Computed values

[vdW-DF3-opt2] AlB2-type MnB2 (space group P6/mmm): a = 2.987 Å, c = 2.935 Å [observed: a = 3.008 Å (C32)]
[RPBE] α-iron tetraphosphide: a = 4.651 Å, b-axis lattice constant = 13.780 Å, c = 7.069 Å, β = 101.48 deg
[BEEF-vdW] BaTiSi3O9 (space group P-6c2): a = 6.731 Å, c = 9.876 Å [observed: a = 6.61, c = 9.73 Å]
[PBEsol] MgCu2-type Pt2Nd: a = 7.692 Å [observed: a = 7.694 Å (C15 Cu2Mg type)]
[HSE06] CsTmZnTe3 (space group Cmcm): a = 4.393 Å, b-axis lattice constant = 17.209 Å, c = 11.598 Å [observed: a = 4.347, b = 16.712, c = 11.516 Å (153 K, diffraction, on the paper's own axes)]
[HSE06] orthorhombic CdGdCsSe3 (space group Cmcm, no. 63): a = 4.326 Å, b-axis lattice constant = 16.211 Å, c = 11.280 Å [observed: a = 4.278, b = 15.832, c = 11.155 Å (153 K, diffraction, on the paper's own axes)]
[revPBE] orthorhombic Ni12LaB6 (space group Cmc2_1, no. 36): a = 9.671 Å, b-axis lattice constant = 7.461 Å, c = 11.159 Å [observed: a = 9.598, b = 7.414, c = 11.075 Å (diffraction, on the paper's own axes)]
[LDA] monoclinic neodymium dititanate (space group P2_1, no. 4): a = 7.583 Å, b-axis lattice constant = 5.402 Å, c = 12.883 Å, β = 98.54 deg [observed: a = 7.675, b = 5.466, c = 13.005 Å (monoclinic layered perovskite, ceramic, X-ray diffraction, on the paper's own axes)]
[r²SCAN+D4] red lead (Pb3O4): a = 8.939 Å, c = 6.601 Å [observed: a = 8.815, c = 6.565 Å (minium)]
[B3LYP] delafossite copper indium oxide (space group R-3m, no. 166): a = 3.352 Å, c = 17.454 Å [observed: a = 3.292, c = 17.388 Å (delafossite)]
[revPBE] rocksalt rubidium bromide (space group Fm-3m, no. 225): a = 7.216 Å [observed: a = 6.854 Å (NaCl structure)]
[BLYP] Cs2Ba3(P2O7)2 (space group P212121): a = 9.165 Å, b-axis lattice constant = 10.052 Å, c = 19.159 Å [observed: a = 9.017, b = 9.606, c = 18.689 Å (296 K, diffraction, on the paper's own axes)]
[vdW-DF-cx] γ-trigermanium tetranitride (space group Fd-3m, no. 227): a = 8.243 Å [observed: a = 8.213 Å (γ, spinel)]
[PBEsol] rocksalt caesium fluoride (space group Fm-3m, no. 225): a = 5.958 Å [observed: a = 6.01 Å (rock-salt, 298 K)]
[PBE] orthorhombic calcium dibromide: a = 6.716 Å, b-axis lattice constant = 6.964 Å, c = 4.386 Å [observed: a = 6.584, b = 6.871, c = 4.342 Å (diffraction, on the paper's own axes)]
[PBE] C14 Al2Hf (space group P6_3/mmc, no. 194): a = 5.256 Å, c = 8.701 Å [observed: a = 5.244 Å (MgZn2 type (C14))]
[r²SCAN+D3] δ-tantalum(III) nitride (space group Fm-3m, no. 225): a = 4.382 Å [observed: a = 4.344 Å (NaCl type)]
[rev-vdW-DF2] perovskite gadolinium manganite: a = 5.656 Å, b-axis lattice constant = 7.593 Å, c = 5.314 Å [observed: a = 5.318, b = 5.866, c = 7.431 Å (orthorhombic distorted perovskite (Pbnm), single crystal, Pbnm setting, on the paper's own axes)]
[r2SCAN] B20 iron monogermanide (space group P2_13, no. 198): a = 4.723 Å [observed: a = 4.7 Å (cubic B20)]
[LAK] RbTi2(PO4)3 (space group R-3c): a = 8.350 Å, c = 23.684 Å [observed: a = 8.35, c = 23.43 Å (rhombohedral)]
[HSEsol] Zn2Mo3O8 (space group P63mc): a = 5.701 Å, c = 9.863 Å [observed: a = 5.776 Å (synchrotron powder diffraction)]
[PBEsol] tetragonal Cu2Sc (space group I4/mmm, no. 139): a = 3.251 Å, c = 8.242 Å
[HSE06] orthorhombic monocalcium gallate (CaGa2O4) (space group Pna2_1, no. 33): a = 10.334 Å, b-axis lattice constant = 7.781 Å, c = 9.173 Å [observed: a = 10.189, b = 7.725, c = 9.032 Å (diffraction, on the paper's own axes)]
[PBE] Cs2ZnSn3Se8 (space group P212121) (remark: it relaxed far from the starting structure): a = 7.944 Å, b-axis lattice constant = 13.715 Å, c = 18.891 Å [observed: a = 7.815, b = 12.653, c = 18.375 Å (293 K, diffraction, on the paper's own axes)]
[HSE06] rhombohedral thallium bismuth disulfide (TlBiS2) (space group R-3m, no. 166): a = 4.117 Å, c = 22.305 Å [observed: a = 4.104, c = 21.93 Å (X-ray diffraction)]
[revPBE+D3] tetragonal thallium monoselenide: a = 7.965 Å, c = 7.024 Å [observed: a = 8.02, c = 7 Å]
[vdW-DF3-opt2] cubic disilver tungstate: a = 9.347 Å [observed: a = 9.35 Å (powder)]
[vdW-DF-cx] orthorhombic Rb3Ti3O20P5 (space group Pca2_1, no. 29): a = 18.359 Å, b-axis lattice constant = 6.326 Å, c = 14.850 Å [observed: a = 18.297, b = 6.304, c = 14.794 Å (orthorhombic, single crystal, 296.15 K, single-crystal XRD, on the paper's own axes)]
[LDA] orthorhombic RbSb (space group P2_12_12_1, no. 19): a = 7.056 Å, b-axis lattice constant = 7.132 Å, c = 12.455 Å [observed: a = 7.197, b = 7.315, c = 12.815 Å (diffraction, on the paper's own axes)]
[HSE06] tetragonal dinickel boride (Ni2B) (space group I4/mcm, no. 140): a = 4.898 Å, c = 4.251 Å [observed: a = 4.991, c = 4.247 Å (C16)]
[revPBE] layered perovskite strontium pyroniobate (space group Cmc2_1, no. 36): a = 3.979 Å, b-axis lattice constant = 27.530 Å, c = 5.887 Å [observed: a = 3.933, b = 26.726, c = 5.683 Å (on the paper's own axes)]
[PBEsol] tetragonal zircon bismuth vanadium tetraoxide (space group I4_1/amd, no. 141): a = 7.303 Å, c = 6.405 Å [observed: a = 7.3, c = 6.457 Å (powder)]